Simulation summary

When KAg2F4 (I4/mmm) is calculated with r²SCAN+rVV10, the magnetic moment per atom is 0.0 Bohr magnetons per atom.
We ran r²SCAN+rVV10 fit to orders, mean field on Sr2Mn2SbAs3 (Imm2) (transition: Néel) and found that its Néel temperature in the mean-field approximation from a fit to the energies of magnetic configurations is 1378 K.
We ran AFQMC on cohesion (against r²SCAN) on boric oxide (B2O3) (Fdd2) and found that its cohesive energy correction ΔE_coh from AFQMC is -0.10 eV/atom.
When SrICl (P-62m) is calculated with r²SCAN+rVV10, the compression modulus is 36 GPa.
We ran r²SCAN on ZrIr4Be (I4/mmm) and found that its E_form is -0.7 eV/atom.
We ran r²SCAN+U on SrFe2O4 (Pmna) and found that its E_form is -2.1 eV/atom.
We ran r²SCAN on HgPt4S5 (I-4m2) and found that its magnetic moment per atom is 0.0 Bohr magnetons per atom.
We ran r²SCAN on HfTa2B7 (C2/m) and found that its E_form is -0.7 eV/atom.
We ran HSE on Cu2BeSiSe4 (I-42m) and found that its calculated smallest direct band-gap energy E_g,dir is 1.75 eV.
We ran r²SCAN on TaW3O8 (P3m1) and found that its calculated density is 10.63 g/cc, its formation energy with respect to competing phases is 64 meV atom⁻¹, its crystal binding energy relative to isolated atoms is 6.83 eV/atom and its density of states at the Fermi energy is 0.36 per eV per atom.
In the lab, Sr2MnWO6 (P21/c) shows a volume of 12.92 Å³/atom (diffraction). We ran r²SCAN+U on Sr2MnWO6 (R-3) and found that its average volume per atom is 12 Å³/atom.
In experiments on BaTiO3 (R3m), the volume is 12.83 Å³/atom (diffraction). We ran r²SCAN on BaTiO3 (C2) and found that its average volume per atom is 14 Å³/atom.
When TmMn6GaGe5 (Cm) is calculated with r²SCAN, the average volume per atom is 15 Å³/atom.
When Ti2TaC2 (Fddd) is calculated with r²SCAN, the magnetic moment per atom is 0.0 Bohr magnetons per atom.
When Lu2Th2O7 (Fd-3m) is calculated with r²SCAN, the magnetic moment per atom is 0.0 Bohr magnetons per atom.
When LiPd2F5 (I41/amd) is calculated with r²SCAN, the average volume per atom is 15 Å³/atom.
When BaZnSbF (P4/nmm) is calculated with GGA-PBE, the magnetic moment per atom is 0.0 Bohr magnetons per atom.
When MgCrV2O6 (R3) is calculated with r²SCAN, the E_form is -2.7 eV/atom.
We ran HSE on platinum(II) fluoride (PtF2) (Immm) and found that its calculated E_g is 0.0 eV.
Measurements on Cs2NaInF6 (Fm-3m) find a density of 4.87 g/cm³ (K2NaCrF6 type, X-ray density). When Cs2NaInF6 (Fm-3m) is calculated with HSE, the calculated smallest direct band-gap energy E_g,dir is 7.78 eV, the calculated density is 4.76 g/cc and the formation energy with respect to competing phases is -45 meV atom⁻¹.
When AlAsO4 (trigonal, P3121) is measured, the density is 3.25 g/cm³ (298 K). We ran GGA-PBE on aluminium arsenate (AlAsO4) (P2/c) and found that its calculated density is 5.02 g/cc, its formation energy with respect to competing phases is 91 meV atom⁻¹ and its crystal binding energy relative to isolated atoms is 5.03 eV/atom.
We ran r²SCAN+U+rVV10 on VTcBr6 (P42/m) and found that its current spin polarization along the optimal direction is 0.0 %, its maximum altermagnetic spin splitting is 0.00 eV, its average altermagnetic spin splitting is 0.000 eV and its energy by which the lowest altermagnetic ordering is favored over its best non-AM competitor is -1.4 meV per magnetic atom.
We ran r²SCAN+rVV10 on Ba2SrSnN (Cmcm) (remark: the magnetic order is undecided) and found that its magnetic moment per atom is 0.0 Bohr magnetons per atom.
When ZrCrB4 (Cmmm) is calculated with r²SCAN, the calculated density is 5.70 g/cc, the formation energy with respect to competing phases is -14 meV atom⁻¹, the crystal binding energy relative to isolated atoms is 6.38 eV/atom and the density of states at the Fermi energy is 0.22 per eV per atom.